Simulation summary

LiSTl (P4/nmm)
functional: r²SCAN+rVV10
net magnetic moment μ: 0.00 Bohr magnetons per atom

CaCe2ThN4 (I4/mmm)
functional: r2SCAN meta-GGA
remark: the magnetic order is undecided
net magnetic moment μ: 0.21 Bohr magnetons per atom

TiCu3Al2 (P63/mmc)
functional: r2SCAN meta-GGA
net magnetic moment μ: 0.00 Bohr magnetons per atom

ZnAl2Se2S2 (C2)
functional: HSE06 hybrid DFT
net magnetic moment μ: 0.00 Bohr magnetons per atom

Ga₂Se₅ (C2/m)
functional: r2SCAN meta-GGA
net magnetic moment μ: 0.00 Bohr magnetons per atom

double perovskite Ba2MnWO6 (Fm-3m)
functional: r2SCAN meta-GGA
net magnetic moment μ: 0.00 Bohr magnetons per atom

F₅LiZn₂ (Cmcm)
functional: r2SCAN meta-GGA
net magnetic moment μ: 0.00 Bohr magnetons per atom

Na2CuIn3 (Cm)
functional: r2SCAN meta-GGA
net magnetic moment μ: 0.00 Bohr magnetons per atom

C₃HfTi₅ (C2/m)
functional: r2SCAN meta-GGA
net magnetic moment μ: 0.00 Bohr magnetons per atom

Li₅O₅Re (C2/m)
functional: r2SCAN meta-GGA
net magnetic moment μ: 0.00 Bohr magnetons per atom

Ag₃Cu₂Li₄ (P1̄)
functional: r2SCAN meta-GGA
net magnetic moment μ: 0.00 Bohr magnetons per atom

Ba₃O₆Y₂ (I4/mmm)
functional: r2SCAN meta-GGA
net magnetic moment μ: 0.00 Bohr magnetons per atom

Na2Pd3Sn5 (Cmc21)
functional: r2SCAN meta-GGA
net magnetic moment μ: 0.00 Bohr magnetons per atom

GeO₅Sb₂ (C2/c)
functional: HSE06 hybrid DFT
net magnetic moment μ: 0.00 Bohr magnetons per atom

Sb₂Se₂Te (R3m)
functional: r²SCAN+rVV10
net magnetic moment μ: 0.00 Bohr magnetons per atom

Na2MgTl (F-43m)
functional: r2SCAN meta-GGA
net magnetic moment μ: 0.00 Bohr magnetons per atom

AuNb₂Ta (Cmmm)
functional: DFT-LDA
net magnetic moment μ: 0.00 Bohr magnetons per atom

NSnTi₃ (Pm3̄m)
functional: r2SCAN meta-GGA
net magnetic moment μ: 0.58 Bohr magnetons per atom

AgCdAlTe3 (C222)
functional: r²SCANh
net magnetic moment μ: 0.00 Bohr magnetons per atom

BeCu₂GeTe₄ (I4̄)
functional: r²SCAN+rVV10
net magnetic moment μ: 0.00 Bohr magnetons per atom

thorium(IV) nitride (R3̄m)
functional: r2SCAN meta-GGA
net magnetic moment μ: 0.00 Bohr magnetons per atom

La₄N₂O (R3̄m)
functional: rev-vdW-DF2
net magnetic moment μ: 0.00 Bohr magnetons per atom

AuLiSb (F4̄3m)
functional: r2SCAN meta-GGA
net magnetic moment μ: 0.00 Bohr magnetons per atom

Mn₃NZn (Pm3̄m)
functional: DFT (PBEsol)
remark: the magnetic order is undecided
net magnetic moment μ: 0.17 Bohr magnetons per atom

PbCrO4 (P21/c)
functional: r2SCAN meta-GGA
net magnetic moment μ: 0.00 Bohr magnetons per atom

TiFeCoSi (F-43m)
functional: r2SCAN meta-GGA
net magnetic moment μ: 0.00 Bohr magnetons per atom
experiment: saturation moment per atom = 0.3108 μB (magnetometry)

LiMn(PO4)(OH) (P-1)
functional: r2SCAN meta-GGA
net magnetic moment μ: 0.00 Bohr magnetons per atom

Cu₄YZn₈ (I4/mmm)
functional: r2SCAN meta-GGA
net magnetic moment μ: 0.00 Bohr magnetons per atom

CsS₂Sb (P2₁/c)
functional: r²SCAN+rVV10
net magnetic moment μ: 0.00 Bohr magnetons per atom

Au₂Mg₇Sn (I4/mmm)
functional: r2SCAN meta-GGA
net magnetic moment μ: 0.00 Bohr magnetons per atom

CaCu₂O₄ (I4₁/a)
functional: HSE06 hybrid DFT
net magnetic moment μ: 0.00 Bohr magnetons per atom

AuCa₂Rh₃ (R3̄m)
functional: r2SCAN meta-GGA
net magnetic moment μ: 0.00 Bohr magnetons per atom